When Pb₂ZrSnO₆ (lead zirconium tin oxide) in No. 25 is calculated with DFT (PBE), the cell volume per atom is 14.6 Å³/atom.

When ScNbB₄ (scandium niobium boride) in No. 191 is calculated with DFT (PBEsol), the cell volume per atom is 9.3 Å³/atom.

When PdAu3Sn2 in C2/m is calculated with DFT (PBE), the cell volume per atom is 21.0 Å³/atom.

When tetragonal double perovskite Sr₂CdWO₆ is calculated with DFT-LDA, the cell volume per atom is 13.2 Å³/atom.

When ordered GeS₀.₅Se₀.₅ in No. 166 is calculated with TPSS, the cell volume per atom is 20.5 Å³/atom.

We ran MACE-MPA-0 (machine-learned potential) on Mg₆SSe₄Te in No. 156 and found that its cell volume per atom is 27.6 Å³/atom.

We ran WC on cubic cobalt monogermanide (2 GPa) and found that its cell volume per atom is 11.9 Å³/atom.

When antifluorite Mg2Sn in Fm-3m is calculated with DFT (PBE), the cell volume per atom is 26.5 Å³/atom. Measurements on it find a volume of 25.80 Å³/atom (diffraction).

When CoNi₂B₃ (cobalt nickel boride) in No. 63 is calculated with DFT (PBE), the cell volume per atom is 8.0 Å³/atom.

When ilmenite sodium metaantimonate in No. 148 is calculated with DFT (PBE), the cell volume per atom is 13.6 Å³/atom. Experiment gives it a volume of 12.92 Å³/atom (diffraction).

We ran r2SCAN meta-GGA on CdNi₂O₄ (cadmium nickel oxide) in No. 227 (FM spin arrangement) and found that its cell volume per atom is 10.9 Å³/atom.

We ran SevenNet-l3i5 (machine-learned potential) on BaCO₃ (barium carbonate) in No. 62 and found that its cell volume per atom is 17.5 Å³/atom. Experiment gives BaCO3 (Pnma) a volume of 15.22 Å³/atom (diffraction).

We ran MACE-MPA-0 (machine-learned potential) on Zn₃InAlO₆ (zinc indium aluminum oxide) in No. 160 and found that its cell volume per atom is 12.0 Å³/atom.

When Sb8Te3Se9 in Pm is calculated with PET-OMat-S+D3(BJ) (machine-learned potential), the cell volume per atom is 27.8 Å³/atom.

We ran r2SCAN meta-GGA on FeO (iron monoxide) in No. 225 and found that its cell volume per atom is 9.7 Å³/atom. When FeO (Fm-3m) is measured, the volume is 10.12 Å³/atom (298 K, diffraction).

When MgCdZn2O4 in Cm (+3% uniaxial strain along [010]) is calculated with PW91, the cell volume per atom is 13.5 Å³/atom.

When SnO₂ (tin(IV) oxide) in No. 154 is calculated with AM05, the cell volume per atom is 17.8 Å³/atom. In the lab, SnO2 (P42/mnm) shows a volume of 11.91 Å³/atom (diffraction).

We ran GFN1-xTB (tight binding) on InGa₂As₃ (indium gallium arsenide) in No. 21 and found that its cell volume per atom is 24.4 Å³/atom.

We ran PBE+D3 on 3C-SiC in F-43m and found that its cell volume per atom is 10.4 Å³/atom. Experimentally, SiC (F-43m) has a volume of 10.35 Å³/atom (diffraction).

We ran PBE+D3(BJ) on SbVSe₄ in No. 187 (+1% strain applied along the [112̄0] axis) and found that its cell volume per atom is 22.4 Å³/atom.

We ran PET-MAD-S 1.6+D3(BJ) (machine-learned potential) on LiAgH₂ (lithium silver hydride) in No. 31 and found that its cell volume per atom is 10.4 Å³/atom.

When NbMoN₂ (niobium molybdenum nitride) in No. 164 (15 GPa) is calculated with r2SCAN meta-GGA, the cell volume per atom is 10.1 Å³/atom.

We ran rev-vdW-DF2 on tetragonal tungstia in No. 129 and found that its cell volume per atom is 13.9 Å³/atom. When it is measured, the volume is 13.83 Å³/atom (diffraction).

We ran PET-OMAD-S (machine-learned potential) on Na₂SiO₃ (disodium metasilicate) in No. 36 ((010) biaxial strain, ε = -1%) and found that its cell volume per atom is 12.8 Å³/atom. As measured, unstrained Na2SiO3 (Cmc21) has a volume of 12.58 Å³/atom (diffraction).

We ran r2SCAN meta-GGA on PtNi₃GeSi₃ in No. 6 (+2% strain applied along the [100] axis) and found that its cell volume per atom is 13.2 Å³/atom.

We ran DFT (PBEsol) on luzonite-type In₀.₇₅Ga₀.₂₅As in No. 215 and found that its cell volume per atom is 26.8 Å³/atom.

We ran r2SCAN meta-GGA on ordered Sn₀.₇₅Si₀.₂₅O₂ in No. 12 ((001) biaxial strain, ε = -1%) and found that its cell volume per atom is 10.8 Å³/atom.

We ran DFT (PBEsol) on cubic BaTiO3 in Pm-3m (-0.8% biaxial strain in the (001) plane) and found that its cell volume per atom is 12.4 Å³/atom. When unstrained BaTiO3 (Pm-3m) is measured, the volume is 12.86 Å³/atom (diffraction).

We ran GFN1-xTB (tight binding) on SnSi₅C₆ in No. 156 and found that its cell volume per atom is 11.6 Å³/atom.

When AlPb₂NbO₆ (aluminum lead niobium oxide) in No. 38 (Amm2 ordering, 67% unlike pairs) is calculated with SevenNet-0+D3(BJ) (machine-learned potential), the cell volume per atom is 12.5 Å³/atom.

We ran DFT (PBE) on B₃AlN₂Sb₂ in No. 156 and found that its cell volume per atom is 13.8 Å³/atom.

When Ta (elemental tantalum) in No. 225 is calculated with EAM (force field), the cell volume per atom is 17.7 Å³/atom. Experimentally, Ta (P-421m) has a volume of 18.44 Å³/atom (295 K, diffraction).